Simulation summary

formula; space group; system; functional; remark; result; expt.
LiMgFeO3; Imm2; -; PBEsol+DMFT; -; "largest persistent d-electron local moment in the paramagnet 4.702 μ_B; largest instantaneous d-electron local moment 4.728 μ_B"; -
Nb5Te4; I4/m; +3% uniaxial strain along [001]; PBEsol; -; volume 21 Å3/atom; unstrained Nb5Te4 (I4/m): volume = 21.63 Å³/atom (diffraction)
BaSbO3; C2/m; +2.25% uniaxial strain along [001]; HSE06; -; "computed minimum vertical band gap 2.683 eV; E_strained − E_unstrained 3.871 meV/atom; longitudinal stress in uniaxial tension (+) or compression (−) 3.724 GPa"; unstrained BaSbO3 (breathing-distorted cubic perovskite, Fm-3m): smallest direct gap = 2.54 eV (powder, 300 K, diffuse reflectance spectroscopy)
MoRhNi2; P4/mmm; -; HSE06; -; formation enthalpy 0.0 eV/atom; -
Sc3Ga2Al2N7; R3m; under uniaxial strain of +1.2% in the [11-20] direction; r2SCAN+D3(BJ)-ATM; doubtful: the result may have an error that comes from the set-up or the analysis; electron effective mass m* 0.45 m_0; -
HfCo2Ni2Al3; P-4m2; -; PBEsol; -; formation enthalpy -0.6 eV/atom; -
Al3Ga3S6TeSe2; Cm; -; r2SCAN+rVV10; -; hole effective mass m_h* harmonically averaged over directions 0.740 m_0; -
Fe2Co3Pt4; C2/m; -; PBEsol; -; formation enthalpy -0.1 eV/atom; -
LaGa2; P6/mmm; under uniaxial strain of -1% in the [1-100] direction; PET-OMat-S (machine-learned potential); without LO-TO splitting; highest Γ-point phonon frequency 239 cm⁻¹; -
LiAlO2; Aem2; -; vdW-DF-C09; doubtful: it includes the strain energy of another functional's geometry; total energy with respect to the I-42d-ordered phase 89.43 meV/atom; -
filled beta-cristobalite-type CsTaN2; Fd-3m; -; r²SCAN; -; electron effective mass m* 0.39 m_0; -
Ta3WO8; I4/mmm; -; r²SCAN; -; "calculated density 11.66 g/cm^3; average nearest-neighbor distance 2.133 Å; a 4.962 Å; unit-cell edge length c 9.882 Å; ⟨d⟩ from the W site to its 8 NNs 2.182 Å"; -
BaPbAl4Se4Te4; C222; -; PBEsol; -; "hole effective mass m_h* harmonically averaged over directions 0.485 m_0; 50th-percentile optical transition energy 4.221 eV"; -
MnPt; Pmma; -; r²SCAN; -; volume 15 Å3/atom; MnPt (P4/mmm): volume = 14.66 Å³/atom (diffraction)
C2N2Te2Se; Pnma; at p = 1 GPa; HSE06+D3(BJ); -; computed band gap 1.9 eV; -
BaHfSb2O8; C2/m; biaxially strained by -0.75% in the (001) plane; HSE06; doubtful; hole effective mass m_h* harmonically averaged over directions 3.506 m_0; -
Ti4Mn3Fe; I4/mmm; ε = +1.6% along [001], all other strain components zero; r²SCAN; -; "average nearest-neighbor distance 2.570 Å; smallest first-neighbour distance of titanium 2.568 Å; longest Ti–neighbour distance in the first coordination sphere 2.587 Å"; -
Pt2PdMn3; P3m1; -; PBEsol; not the ground state; "single-crystal elastic constant C13 96.33 GPa; single-crystal elastic constant C33 298.9 GPa; single-crystal elastic constant C44 69.88 GPa; largest on-site spin moment 3.552 μ_B; ν_VRH 0.300; longitudinal acoustic velocity (polycrystalline average) 4.471 km s⁻¹"; -
L12 AuCu3; Pm-3m; +3.6% shear strain between [001] and [110]; r²SCAN; -; "density of states N(E) averaged over approximately E_F ± 0.2 eV 0.281 states/eV per atom; average v_F 9.094 10⁵ m/s; E_strained − E_unstrained 2.908 meV/atom; shear component of the stress tensor 2.427 GPa"; -
Sc4ZrAg; P4/mmm; -; LDA; -; density of states N(E) averaged over approximately E_F ± 0.2 eV 1.543 states/eV per atom; -
α-GeSe; Pnma; +1.5% biaxial strain in the (001) plane; HSE06; -; computed minimum vertical band gap 1.417 eV; unstrained GeSe (orthorhombic layered, Pnma): smallest direct gap = 1.21 eV (300 K, photoreflectance)
wurtzite-stannite Cu2HgGeS4; Pmn21; +0.75% biaxial strain in the (010) plane; HSE06; -; computed band gap 1.3 eV; unstrained Cu2HgGeS4 (high-temperature orthorhombic, Pmn21): band gap = 1.6 eV
YScFe2CGe2; Cm; -; r²SCAN; -; density of states N(E) averaged over approximately E_F ± 0.2 eV 0.522 states/eV per atom; -
Mg2LaNi; Cmcm; -; r²SCAN; -; formation enthalpy -0.2 eV/atom; -